First-principles data

GGA-PBE predicts that KFe2As2 (I4/mmm, tetragonal) has a net moment of 0.3 μB per atom.
r²SCAN predicts that a freestanding sheet of manganese trichloride has a net moment of 1.0 μB per atom.
LDA predicts that a freestanding sheet of Hf2ZrS2Se4 has an electron affinity of 5.4 eV.
rigid-ion Morse (force field) predicts that hexagonal gadolinia (P-3m1, trigonal) (uniaxial ε_[1-100] = -4.5%, ε⊥ = 0) has a lowest optical phonon at the zone centre (negative if imaginary) of 93.69 cm⁻¹.
r²SCAN gives A15 Nb3Al (Pm-3n) (+1% biaxial strain in the (110) plane, other dimensions held) a density of states within about 0.2 eV of the Fermi level of 1.397 states/eV per atom and a mean in-plane stress, positive in tension of 2.941 GPa.
GGA-PBEsol predicts that KLaZr2O6 (Amm2, orthorhombic) has an energy of formation of -3.3 eV per atom.
Measurements on unstrained Ti2N (I41/amd) find a volume of 12.58 Å³/atom (diffraction). PET-MAD-S 1.6 (machine-learned potential) predicts that delta′-dititanium nitride (I41/amd, tetragonal) (+2% equibiaxial strain in (100)) has a volume of 13 Å³ per atom.
PET-OMAD-S (machine-learned potential) predicts that TaSiC2 (P63mc, hexagonal) (remark: without LO-TO splitting) has a top optical phonon of 744 cm⁻¹.
MACE-MPA-0 (machine-learned potential) predicts that CoCuGeSi (Pm, monoclinic) (ε_[010] = -1.6%, uniaxial) has a volume of 13 Å³ per atom.
r²SCAN gives elpasolite Rb2NaFeF6 a net moment of 0.5 μB per atom.
MACE-MPA-0+D3(BJ) (machine-learned potential) predicts that YSi2NbO8 (I-4m2, tetragonal) (remark: without LO-TO splitting) has a top optical phonon of 1014 cm⁻¹.
PET-OMAD-S (machine-learned potential) predicts that ordered Si0.5Sn0.5 (Cm, monoclinic) (-2% equibiaxial strain in (100)) has a volume of 26 Å³ per atom.
LDA gives chromium antimonide (P63/mmc, hexagonal) (using the CrAs cell parameters) a net moment of 0.9 μB per atom.
LDA gives ordered ZnS0.5Se0.5 (P3m1, trigonal) a calculated smallest direct gap of 1.437 eV.
GFN1-xTB (tight binding) gives ordered Hf0.25Ti0.75O2 (C222, orthorhombic) (+3% biaxial strain parallel to (100), zero out-of-plane strain) an energy relative to the unstrained cell of 14.58 meV/atom and a mean in-plane stress, positive in tension of 6.836 GPa.
Experiment gives unstrained SbNbO4 (Pna21) a band gap of 3.12 eV (powder). HSE06@PBE gives stibiocolumbite (SbNbO4) (+0.5% equibiaxial strain in (001)) a calculated band gap of 4.1 eV.